Simulation summary

r2SCAN+U gives spinel manganese chromite a volume of 10.8 Å³/atom. Experimentally, MnCr2O4 (Fd-3m) has a volume of 10.72 Å³/atom (diffraction). DFT (r2SCAN) gives B3AsP2 (space group P3m1) a volume of 12.3 Å³/atom. r2SCAN+rVV10 gives Rb15Ga(BF4)Br9Cl6 (space group R3m) a modulus of elasticity in shear of 7 GPa and a tensile modulus of 19 GPa. DFT (r2SCAN) gives Ga2Al2C (01-12) (space group No. 166) a surface energy σ of 1.04 J/m2. DFT (r2SCAN) predicts that Sr14Ni7O27 (space group No. 150) has a density ρ of 5.45 g cm⁻³, an energy relative to competing phases of 17 meV per atom and a cohesive energy (E_coh) of 5.05 eV/atom. DFT (r2SCAN) predicts that TaO(PO4) (space group Pnma) has a heat of formation of -2.82 eV/atom. DFT (r2SCAN) gives CdZnIn4Se4S4 (space group F-43m) a modulus of elasticity in shear of 25 GPa and a tensile modulus of 66 GPa. DFT (r2SCAN) gives HfCu3 (space group No. 194) a density ρ of 10.87 g cm⁻³, an energy relative to competing phases of 94 meV per atom, a cohesive energy (E_coh) of 4.59 eV/atom and an electronic density of states at the Fermi level N(EF) of 0.66 per eV per atom. r2SCAN+rVV10 predicts that Rb2AgVSe4 (space group Fddd) has a heat of formation of -0.98 eV/atom. DFT (r2SCAN) predicts that Mn4FeGa3 (space group No. 123) has a volume of 13.5 Å³/atom. r2SCAN+D4 gives Hf3TiTe2 (space group P4mm) a volume of 24.1 Å³/atom. DFT (r2SCAN) gives the (11-21) surface of Ni3N (space group P6322) (remark: on (11−21), next to Ni) a r2SCAN dissociative adsorption energy of H2S (adjacent fragments) of -1.83 eV. r2SCAN+rVV10 predicts that NbPt7B (space group No. 124) has a heat of formation of -0.26 eV/atom. DFT (r2SCAN) gives ZrCu2Si2 (space group No. 129) a density ρ of 6.36 g cm⁻³, an energy relative to competing phases of 85 meV per atom, a cohesive energy (E_coh) of 4.98 eV/atom and an electronic density of states at the Fermi level N(EF) of 0.14 per eV per atom. DFT (r2SCAN) gives Tl2MgO4 (space group P4122) a compression modulus of 130 GPa. AMSET (on r2SCAN's bands) gives Ga2AlN3 (space group No. 36) (wavelength: 266, thickness: 1000, diameter: 30, bias: 2, gap: HSE06, bands: semilocal) a μe in the photodiode of 1083.5 cm²/(V s) and a hole drift mobility in the photodiode of 76.9 cm²/(V s). DFT (r2SCAN) predicts that the (102) surface of CuCd2MnS4 (space group I-42m) has a surface energy σ of 0.50 J/m2. DFT (r2SCAN) predicts that Mg2InN (space group Pmmn) has a volume of 16.6 Å³/atom. DFT (r2SCAN) gives niobium monocarbide (NbC) (space group No. 187) a heat of formation of -0.20 eV/atom. Experiment gives NbC (NaCl type, Fm-3m) a formation enthalpy of -33.6 kcal/mol, or -0.729 eV/atom (298 K). DFT (r2SCAN) gives Tl2ZnO2 (space group Ibam) a heat of formation of -0.86 eV/atom. DFT (r2SCAN) predicts that Ba4W3O12 (space group R-3m) has a highest magnetic moment on any atom of 0.50 μ_B, a volume magnetization μ0M of 0.00 T, an absolute spin polarisation at the Fermi level of 0.00 % and a ferromagnetic stabilization energy relative to the lowest competing magnetic order of -15 meV per magnetic atom. hybrid DFT (HSE06) gives Y3O4F (space group No. 166) a computed direct gap Eg^dir of 6.32 eV. r2SCAN+rVV10 gives Cs4PdTe2Cl2 (space group No. 65) a computed direct gap Eg^dir of 1.44 eV. HSE06 with spin-orbit coupling gives Bi2SbTe3 (space group No. 164) a HSE06 band gap reduction due to spin-orbit coupling of 0.00 eV.